Calculations on B2MgS3Se [Cm] (+1.5% (100) biaxial strain) with PBEsol (remark: without LO-TO splitting) yield a highest Γ-point phonon frequency of 764 cm-1. Calculations on MgNZr3 [Pm-3m] with HSE06 (remark: without LO-TO splitting) yield a highest Γ-point phonon frequency of 537 cm-1. With PBEsol, we obtain for GaN [R3m] (same cell size and shape as AlN) (remark: without LO-TO splitting) a highest Γ-point phonon frequency of 774 cm-1. In the lab, unstrained GaN (F-43m) shows a highest zone-centre phonon of 552 cm⁻¹. With PBEsol, we obtain for InGaPSb [R3m] (+3.6% uniaxial strain along [0001]) (remark: without LO-TO splitting) a highest Γ-point phonon frequency of 303 cm-1. With HSE06, we obtain for Mo4NbW [P-3m1] (remark: without LO-TO splitting) a highest Γ-point phonon frequency of 258 cm-1. Calculations on AsBa2LaO6 [C2/m] with PBEsol (remark: without LO-TO splitting) yield a highest Γ-point phonon frequency of 725 cm-1. Calculations on AuCsF6 [R-3] (-3% (10-10) biaxial strain) with PBEsol (remark: without LO-TO splitting) yield a highest Γ-point phonon frequency of 616 cm-1. In the lab, unstrained AuCsF6 (R-3) shows a highest zone-centre phonon of 640 cm⁻¹ (powder, infrared absorption). With rev-vdW-DF2, we obtain for LiScNiSi [F-43m] (+2.4% biaxial strain in the (001) plane, other dimensions held) (remark: without LO-TO splitting) a highest Γ-point phonon frequency of 427 cm-1. With r²SCAN, we obtain for WAlO4 [Cmmm] (-1.5% uniaxial strain along [001]) (remark: without LO-TO splitting) a highest Γ-point phonon frequency of 894 cm-1. Calculations on Cl4Cu2Zn [P-42m] (same cell size and shape as Cu2ZnBr4) with PET-OMat-S (machine-learned potential) (remark: without LO-TO splitting) yield a highest Γ-point phonon frequency of 230 cm-1. Calculations on K2O [P4_2/mnm] with r²SCAN (remark: without LO-TO splitting) yield a highest Γ-point phonon frequency of 277 cm-1. With PBEsol, we obtain for B2 AlNi [Pm-3m] (remark: without LO-TO splitting) a highest Γ-point phonon frequency of 303 cm-1. With PBEsol+D4, we obtain for Cs3TeO4F [P-43m] (remark: without LO-TO splitting) a highest Γ-point phonon frequency of 770 cm-1. With EAM (force field), we obtain for CuTa2W2 [C2/m] (remark: without LO-TO splitting) a highest Γ-point phonon frequency of 214 cm-1. Calculations on AsNb8P7 [Cmm2] (at p = 3 GPa) with r²SCAN (remark: without LO-TO splitting) yield a highest Γ-point phonon frequency of 403 cm-1. With PBEsol, we obtain for Al2GaInPSb3 [Amm2] (remark: without LO-TO splitting) a highest Γ-point phonon frequency of 355 cm-1. Calculations on Cu3GaZr2 [R-3m] with PBEsol (remark: without LO-TO splitting) yield a highest Γ-point phonon frequency of 283 cm-1. With PET-MAD-S 1.6 (machine-learned potential), we obtain for H6Mg2Sr [P-31m] (-1.5% (11-20) biaxial strain) (remark: without LO-TO splitting) a highest Γ-point phonon frequency of 1376 cm-1. Calculations on Ca2LaNbO6 [R3] ((0001)-plane biaxial strain: +2%, cell clamped out of plane) with PBEsol (remark: without LO-TO splitting) yield a highest Γ-point phonon frequency of 691 cm-1. With PBEsol, we obtain for Mg3Cu2In [P4/mmm] (remark: doubtful: the k-mesh, or the interpolation on it, may be too coarse; without LO-TO splitting) a highest Γ-point phonon frequency of 262 cm-1. Calculations on MoNb6 [C2/m] with r²SCAN (remark: without LO-TO splitting) yield a highest Γ-point phonon frequency of 219 cm-1. With PBEsol, we obtain for AsAuSi [R3m] (under uniaxial strain of +3% in the [11-20] direction) (remark: without LO-TO splitting) a highest Γ-point phonon frequency of 478 cm-1. Calculations on AgNi4W [F-43m] with PBEsol (remark: without LO-TO splitting) yield a highest Γ-point phonon frequency of 433 cm-1. With r²SCAN, we obtain for BeO [I4/m] (remark: without LO-TO splitting) a highest Γ-point phonon frequency of 1065 cm-1. When BeO (bromellite, P63mc) is measured, the highest zone-centre phonon is 1097 cm⁻¹ (Raman). Calculations on B2 AlRu (+1.5% (110) biaxial strain) with LDA (remark: without LO-TO splitting) yield a highest Γ-point phonon frequency of 331 cm-1. Calculations on CuPt2Ta [I4/mmm] with HSE06 (remark: without LO-TO splitting) yield a highest Γ-point phonon frequency of 188 cm-1. With PBEsol, we obtain for AgAsCs2 [Cmcm] (+4.5% (001) biaxial strain) (remark: without LO-TO splitting) a highest Γ-point phonon frequency of 215 cm-1. With PET-OMat-S (machine-learned potential), we obtain for Al3Ca3Ge2Zn [P-62m] (remark: without LO-TO splitting) a highest Γ-point phonon frequency of 283 cm-1. Calculations on alpha-O4SnW (+2.25% (100) biaxial strain) with PBEsol (remark: without LO-TO splitting) yield a highest Γ-point phonon frequency of 949 cm-1. Experiment gives unstrained O4SnW (Pnna) a highest zone-centre phonon of 778 cm⁻¹ (powder, micro-Raman spectroscopy). With r²SCAN, we obtain for I2Sr [P-62m] (same cell size and shape as BaI2) (remark: without LO-TO splitting) a highest Γ-point phonon frequency of 94 cm-1. With r²SCAN, we obtain for AgCo2Zr2 [Immm] ((001)-plane biaxial strain: +1.5%, cell clamped out of plane) (remark: without LO-TO splitting) a highest Γ-point phonon frequency of 292 cm-1. Calculations on BaInPdZn [R3m] with HSE06 (remark: without LO-TO splitting) yield a highest Γ-point phonon frequency of 171 cm-1.